Simulation summary

RS-DDH predicts that S (elemental sulfur) in P3_221, No. 154 (uniaxial strain ∥ [0001]: +1%) has a theoretical VBM–CBM gap of 3.7 eV. Experiment gives unstrained S (Fddd) a band gap of 2.65 eV (direct). r²SCAN+D3(BJ) predicts that C16H11BrO in P1 has a theoretical VBM–CBM gap of 2.4 eV. HSE06 hybrid DFT predicts that PbSnPd6Mg4 in C2/m, No. 12 has a theoretical VBM–CBM gap of 0.0 eV. HISS predicts that UO3 (uranic oxide) in P6/mmm, No. 191 has a theoretical VBM–CBM gap of 2.3 eV. In experiments on UO3 (phase not stated), the band gap is 2.3 eV. GGA-PBEsol predicts that MgCu2SiS4 in I-42m has a theoretical VBM–CBM gap of 1.7 eV. In experiments on MgCu2SiS4 (Pmn21), the band gap is 3.2 eV (powder, UV/Vis/NIR diffuse reflectance). HSE06 hybrid DFT gives chalcopyrite copper indium ditelluride a theoretical VBM–CBM gap of 1.0 eV. As measured, it has a band gap of 0.97 eV (single crystal, 300 K, direct, n-type, In-annealed, optical absorption). r2SCAN meta-GGA gives RuHfBr6 in P-31m, No. 162 (with the lattice vectors of HfRuI6) a theoretical VBM–CBM gap of 1.8 eV. r2SCAN meta-GGA gives GaHg2AgTe4 in I-42m, No. 121 (biaxial ε_∥ = -1.5%, (001) plane) (remark: doubtful: the gap is so narrow that the bands may be crossed or inverted) a theoretical VBM–CBM gap of 0.1 eV.